DFT results

Compound & Symmetry & System & Theory & Remark & Result & observed \\
\hline
Ge5 Se6 & #166 & - & r2SCAN+rVV10 & - & formation energy from the elements -0.19 eV per atom & - \\
Bi1 Cs1 S2 & #160 & in the unit cell of RbBiS2 & DFT-PBEsol & - & direction-averaged hole mass mh (harmonic mean) 1.105 m_e; Hill shear modulus 23.42 GPa; Young's modulus E in the Hill approximation 61.20 GPa; elastic stiffness coefficient c11 75.21 GPa; elastic stiffness coefficient c12 37.10 GPa & - \\
Al1 Pu3 & #99 & (001) plane strained biaxially by +1.2% & GAM & - & electronic density of states near the Fermi level (within about 0.4 eV) 2.426 states/eV per atom; highest spin moment of any atom 4.913 μB & - \\
Al2 Zr1 & #180 & - & DFT (r2SCAN) & - & formation energy from the elements -0.14 eV per atom & Al2 Zr1 (P63/mmc): formation enthalpy = -147 kJ/mol (298.15 K, value recommended from a review of earlier thermodynamic measurements) \\
1T-TiS2 & - & - & GFN1-xTB (tight binding) & doubtful: it relaxed to a cell whose proportions differ from the given one's by over 8% & elastic stiffness coefficient c13 22.33 GPa; elastic stiffness coefficient c33 72.49 GPa; elastic stiffness coefficient c44 1.92 GPa; VRH Poisson's ratio 0.361 & - \\
Ag3AsSe3 & R3c & - & DFT (r2SCAN) & - & a-axis length 11.38 angstrom; lattice constant c 8.962 angstrom; density 6.304 g/cm3; mean NN distance 2.486 angstrom & a = 11.299, c = 8.759 Å (diffraction) \\
BaRh3Sn2 & P6/mmm & - & PET-OMAD-S (machine-learned potential) & - & volume 20.6 Å³ per atom & - \\
Ga3 Rh4 Sc1 & #166 & - & hybrid DFT (HSE06) & - & volume 14.1 Å³ per atom & - \\
Ba1 Cl6 Ni1 & #166 & at a pressure of 2 GPa & BEEF-vdW & - & median photon energy of the optical transitions 1.234 eV & - \\
O1 Zn1 & #156 & +3.6% biaxial strain in (0001), no Poisson relaxation & TASK & - & calculated Eg (direct) 2.015 eV & unstrained O1 Zn1 (P63mc): band gap = 3.3 eV (298 K) \\
Mg8SnSi3O16 & Pm & - & DFT (LDA) & - & calculated Eg (direct) 3.486 eV & - \\
Co1 Pd6 Si7 & #123 & - & DFT (r2SCAN) & doubtful: it includes the strain energy of another functional's geometry & formation energy from the elements -0.18 eV per atom & - \\